Simulation summary

## Cd1 Mg2 O4 Zn1 (space group Cm, monoclinic), neutral antisite magnesium on the cadmium sublattice, 32-site supercell, all Δμ = 0 relative to the elemental phases
PET-OMat-S+D3(BJ) (machine-learned potential) results
ΔE_f: -3.52 eV

## C1 Ti1 W1 (space group P3m1, trigonal)
DFT-PBE results
lattice parameter along the a axis: 3.010 angstrom
lattice parameter c: 4.833 angstrom
ρ_calc: 10.67 g/cm^3
mean NN distance: 2.122 angstrom
shortest nearest-neighbor distance: 2.116 angstrom

## Ga2 Te5 (space group I4/m, tetragonal), neutral tellurium vacancy defect (3-fold site), 28-atom supercell
DFT-r2SCAN results
computed largest E_g near the Fermi energy: 0.937 eV
computed HOMO-LUMO gap: 0.937 eV
experiment: Ga2 Te5 (I4/m): smallest direct gap = 1.36 eV (film, optical absorption corrected for scattering)

## beta-Lu2Si2O7, (110) face, 10.6 Å thick film
DFT-r2SCAN results
CBM depth below vacuum: 2.23 eV

## Al2 In1 O6 Y1 (space group R32, rhombohedral)
DFT-r2SCAN results
volume: 10.1 A^3/atom

## Al2 Ga1 In3 N6 (space group P31m, trigonal)
DFT (LDA) results
ρ_calc: 6.014 g/cm^3
mean NN distance: 1.944 angstrom
lattice parameter along the a axis: 5.700 angstrom
lattice parameter c: 5.418 angstrom
avg. distance from Al to its 4 NNs: 1.933 angstrom
avg. distance from Ga to its 4 NNs: 1.995 angstrom

## Mn2As, (100) film, about 7 Å thick
DFT-PBEsol results
vacuum work function: 4.14 eV

## Pt2S2SeTe (space group Pm), As substituting for Te, 1 in 4
PBE+D3(BJ) results
lattice parameter along the a axis: 4.875 angstrom
b lattice parameter: 3.706 angstrom
lattice parameter c: 6.463 angstrom
average distance from the dopant site to its 3 nearest neighbors: 2.546 angstrom
per-atom volume change ΔV/V_0: -1.966 %

## As1 Ga3 Sb2 (space group P3m1, trigonal), +3% biaxial strain in the (0001) plane ({111} of the parent cubic lattice)
DFT (LDA) results
lattice parameter along the a axis: 4.308 angstrom
lattice parameter c: 10.10 angstrom

## Al2 In1 N3 (space group P3m1, trigonal), neutral oxygen interstitial defect, 36-site supercell, all Δμ = 0 relative to the elemental phases
SevenNet-l3i5 (machine-learned potential) results
ΔE_f: 0.40 eV

## Na2CaOF2 (space group P4/mmm), Ag substituting for Na, 1 in 8
DFT-r2SCAN results
remark: doubtful: it includes the strain energy of another functional's geometry
substitution energy: 2.26 eV

## C3 Hf2 Zr1 (space group P-3m1, trigonal), (10-10) face, 8.5 Å thick film
r2SCAN+SOC results
average DOS within approximately ±0.2 eV of the Fermi level: 0.603 states/eV per atom

## As1 Ga3 In4 P6 (space group Cm, monoclinic)
DFT-r2SCAN results
remark: doubtful: it includes the strain energy of another functional's geometry
enthalpy of formation: -0.41 eV/atom

## NaLi2H3 (space group P-3m1), (10-10) surface, 7.9 Å film
DFT-PBEsol results
slab thickness between the outermost nuclei: 7.092 angstrom
shortest nearest-neighbor distance: 1.764 angstrom

## Nb2GeSe (space group Imm2), (100) surface, 3.4 Å film
PBE+SOC results
vacuum work function: 4.79 eV

## cubic Laves phase YRh2, neutral rhodium vacancy defect, 24-atom supercell
DFT-PBEsol results
average outward displacement of the defect's nearest neighbors: -0.005 angstrom
max. displacement of host atoms: 0.026 angstrom

## Hf3 Te8 Ti1 (space group P2/m, monoclinic)
r2SCAN+rVV10 results
remark: doubtful: it includes the strain energy of another functional's geometry
enthalpy of formation: -0.91 eV/atom

## Cu2 Pd5 (space group C2/m, monoclinic), (100) face, 10.9 Å thick film
DFT (LDA) results
surface energy: 2.25 J/m^2

## NaSb (space group P21/c)
r2SCAN+D4 results
remark: doubtful: the k-points may have missed a band edge, or a crossing of bands
computed largest E_g near the Fermi energy: 0.748 eV
computed HOMO-LUMO gap: 0.748 eV
experiment: band gap = 0.82 eV

## Cd3 Sc1, thin film exposing the (0001) face, approximately 10 Å thick, with Ag on the outermost Cd sites
HSEsol results
computed band-gap energy: 0.00 eV

## Al1 B1 N2 (space group P3m1, trigonal), (11-20) face, 5.7 Å thick film
DFT-PBEsol results
surface energy: 0.81 J/m^2

## Hg2 S1 Te1 (space group R3m, rhombohedral)
r2SCAN+D4 results
average DOS within approximately ±0.4 eV of the Fermi level: 0.065 states/eV per atom

## MoSi2-type AlAu2 (space group I4/mmm, tetragonal), (001) face, 17.5 Å thick film
DFT-PBEsol results
remark: doubtful
slab thickness between the outermost nuclei: 16.04 angstrom

## Cd1 Mo1 O6 Te1 (space group P-421m, tetragonal), 2D sheet, 1-layer
PET-OMat-S+D3(BJ) (machine-learned potential) results
cleaving energy: 0.53 J/m^2